MS-B86bl predicts that GdInS2 (gadolinium indium sulfide) in R-3m, #166 has a net magnetic moment μ of 1.75 μB per atom. HISS gives La2Co4MgZn intermetallic in Amm2, #38 (remark: doubtful: it relaxed to a cell whose proportions differ from the given one's by over 8%) a cell volume per atom of 22.0 Å^3/atom. DFT (PBEsol) predicts that Al3GaSe6 in Cm (+3% biaxial strain in the (001) plane, other dimensions held) (remark: doubtful) has an electron effective mass of 0.27 m0. HSE06 hybrid DFT predicts that β-tin(II) sulfide in Cmcm, #63 (under biaxial strain of +2% in the (010) plane) has a calculated minimum vertical band gap of 1.259 eV and a mh* (harmonic average over directions) of 0.153 m0. As measured, unstrained SnS (orthorhombic puckered-layer (Pmcn), Pnma) has a smallest direct gap of 1.28 eV (300 K, polarized reflection/transmission). As measured, unstrained SnS (orthorhombic, Pnma) has a hole mass of 0.95 m_e (density-of-states). PET-OMat-S (machine-learned potential) predicts that LaNiSn2 intermetallic in Cmcm, #63 (under biaxial strain of +0.8% in the (001) plane) has a cell volume per atom of 24.0 Å^3/atom. RS-DDH predicts that C7H8N4S in P21 has a calculated minimum vertical band gap of 5.161 eV. DFT (PBEsol) gives Mo3Si5C8 in P3m1 a N(E) within ~0.4 eV of EF of 0.358 states/eV per atom. r2SCAN meta-GGA predicts that CaGa4O7 (calcium gallium oxide) in C2/c, #15 (under uniaxial strain of +1.5% in the [010] direction, other dimensions fixed) has an electron effective mass of 0.36 m0.